First-principles data

Calculations on ScSmRb₂Te₄ (R3̄m, No. 166) with HSE06 (remark: 4f levels left out) yield a computed band-gap energy of 1.65 eV.
Calculations on Ga₂Zn₂Nd (I4/mmm, No. 139) with r2SCAN yield a volume of 18.8 Å³ per atom.
With r2SCAN+rVV10, we obtain for K2PdP2 (Cmcm) a computed band-gap energy of 1.09 eV.
Calculations on LiCoAsO4 (Pnma) (element: Li) with r2SCAN+U yield a mean Li–host binding energy of 4.52 eV, an average open-circuit voltage (OCV) for full lithium removal of 4.52 V, a volume expansion on Li insertion, relative to the empty host of 4.9 %, an energy above competing phases after complete Li removal of 95 meV atom⁻¹ and an average voltage for full Li extraction of 4.52 V.
Calculations on GaMnSr₂O₅ (Cmc2₁, No. 36) with r2SCAN yield an E_f of -2.57 eV per atom.
With PBE, we obtain for rhombohedral Cr2Se3 (R-3) a volume of 19.7 Å³ per atom. As measured, Cr2Se3 (R-3) has a volume of 19.49 Å³/atom (diffraction).
Calculations on CuSe₂O₅ (C2/c, No. 15) with r2SCAN+rVV10 yield a net spin moment of 0.00 μB per atom.
Calculations on Sn₃Au₂Mg (Pn3̄m, No. 224) with PBEsol, harmonic yield a lowest Γ-point optical phonon frequency (PBEsol, negative if imaginary) of 51 cm^-1, a PBEsol wavenumber of the highest mode at q = 0 with no LO-TO correction of 199 cm^-1, a lowest phonon frequency at cell-doubling q-points (PBEsol, negative if imaginary) of 34 cm^-1, a PBEsol minimum phonon frequency ω_min (negative if imaginary, otherwise set to 0) of 0 cm^-1, an upper edge of the PBEsol phonon spectrum of 199 cm^-1 and a PBEsol mean phonon frequency ⟨ω⟩ of 112 cm^-1.